- NpN (Fm-3m): DFT (PBEsol) density of states within about 0.2 eV of the Fermi level 1.978 states/eV per atom, mean Fermi velocity 1.681 10⁵ m/s, spin polarisation near the Fermi level 69.92 %, largest spin moment on one atom 2.377 μB [experiment: ordered moment 1.4 μB (for Np, on a polycrystal)]
- TaMo3S4Te4 (Pm, #6), Te-site Sb (site 3 of 4), substituted fraction x = 1/8: vdW-DF2 density of states within about 0.4 eV of the Fermi level 0.324 states/eV per atom
- Au3AgCu2 (P4/mmm), (110) surface, 8.0 Å film: r2SCAN+SOC (remark: doubtful) density of states within about 0.2 eV of the Fermi level 0.351 states/eV per atom
- BiSBr (P21/m, #11), sheet, layer count 2: DFT-LDA electron affinity 5.6 eV
- CaGa3Al intermetallic (I4mm, #107), Al-site Zn, substituted fraction x = 1/9: r2SCAN meta-GGA (remark: doubtful) density of states within about 0.4 eV of the Fermi level 0.229 states/eV per atom
- lanthanum copper silver silicide (La2Cu7AgSi4) (Cm, #8): DFT (PBEsol) energy of formation -0.4 eV per atom
- SrHN (Cmcm), (001) surface, 10.8 Å film: DFT (PBEsol) electron affinity 1.4 eV
- Ta4W3 intermetallic (R-3m, #166), Ta-site Zr (next to 4 Ta and 4 W), substituted fraction x = 1/16: r2SCAN meta-GGA lattice constant a 4.583 Å, lattice constant c 19.68 Å, mean distance from the doped site to its 8 nearest neighbours 2.846 Å, change in volume per atom 0.755 %